Simulation summary

r2SCAN gives Ca₅Ge₃O₁₁ in P1̄ a κ_lat along the a axis at 300 K from the phonon Boltzmann equation in r2SCAN of 2.27 W/m-K, a BTE-calculated b-direction phonon thermal conductivity κph at 300 K in r2SCAN of 2.22 W/m-K, a c-axis lattice thermal conductivity at 300 K from the Boltzmann transport equation with r2SCAN of 1.56 W/m-K, a phonon mean free path at 50% cumulative lattice thermal conductivity at 300 K (BTE, r2SCAN) of 11.2 nm, an average LTC at 300 K excluding isotope scattering, from r2SCAN Boltzmann transport calculations of 2.04 W/m-K and a 4-phonon to total scattering rate ratio for heat-carrying modes (phonon BTE, r2SCAN, 300 K) of 13.3 %.
r2SCAN predicts that LiZn₃Ga in P2₁/m has a shear modulus of 32 GPa and a Young's modulus of 79 GPa.
r2SCAN predicts that LuMn₂ in Cmcm has a magnetic moment per atom of 0.01 μB per atom.
HSE06 predicts that ScInTe₃ in Cmc2₁ has a theoretical min. direct gap of 1.43 eV, a theoretical band gap in the presence of spin-orbit coupling of 1.02 eV, a calculated density of 5.12 g cm⁻³ and a decomposition energy ΔEd (compound minus competing phases) of 12 meV per atom.
the Bethe-Salpeter equation for an X-ray absorption spectrum (on r2SCAN's bands) gives Bi₄MgS₇ in Cm (remark: at one of S's 7 sites) a BSE absorption cross-section at the first S K-edge peak of 0.35 Mb.
r2SCAN+rVV10 predicts that Rb₂W₃O₉(TeO₃) in P31c has a K0 of 64 GPa.
r2SCAN+rVV10 predicts that a (1 1 0)-oriented Pb₂IClF₂ surface in P4mm has a surface energy per unit area of 0.43 J m⁻².
r2SCAN gives MgSn(BO₃)₂ in R3̄ a shear modulus of 91 GPa and a Young's modulus of 228 GPa.
r2SCAN predicts that a (101̄0)-oriented LuInO₃ surface in P6₃cm has a surface energy per unit area of 1.24 J m⁻².
HSE06 gives Li3NbS4 in P-43m a theoretical min. direct gap of 4.07 eV and a theoretical band gap in the presence of spin-orbit coupling of 3.79 eV.
r2SCAN gives a (2 0 1)-oriented alpha-potassium nitrate surface in Pnma a surface energy per unit area of 0.17 J m⁻².
r2SCAN with independent particles and HSE06's gap, at long wavelengths predicts that beta-K2SO4-type barium orthosilicate (gap: HSE06, wavelength: 589, thickness: 500) has a static refractive index in the independent-particle approximation of 1.795 and a static birefringence Δn (IPA) of 0.023. Measurements on Ba2SiO4 (Pnma) find a refractive index of 1.81 (at 589 nm, least principal value, immersion).
HSE06 gives Nb3N2 in R-3c a MFP below which phonons contribute 50% of κ_lat at 300 K (HSE06, BTE) of 114.9 nm, a fraction of the scattering of heat-carrying phonons arising from four-phonon (4ph) processes in an HSE06 Boltzmann transport calculation at 300 K of 10.4 % and a HSE06 isotope effect P = κ_pure/κ_nat − 1 on the lattice thermal conductivity at 300 K of 0.1 %.
r2SCAN+rVV10 predicts that Mg2CdSe3 in Cmc21 has a shear modulus of 16 GPa and a Young's modulus of 43 GPa.
Meep, on r2SCAN+rVV10 predicts that Co₃InSn₂ in P6/mmm (gap: HSE06, wavelength: 193, period: 100, width: 30, height: 150) has an ER of the wire-grid polarizer (WGP) at 193 nm of 18.1 dB and a transmittance of the wire-grid polariser at a wavelength of 193 nm of 32 %.
HSE06 predicts that α-uranium trioxide in P3̄m1 (spin-restricted) has a volume of 12.5 A^3/atom. Experimentally, UO3 (Pm-3m) has a volume of 18.06 Å³/atom (diffraction).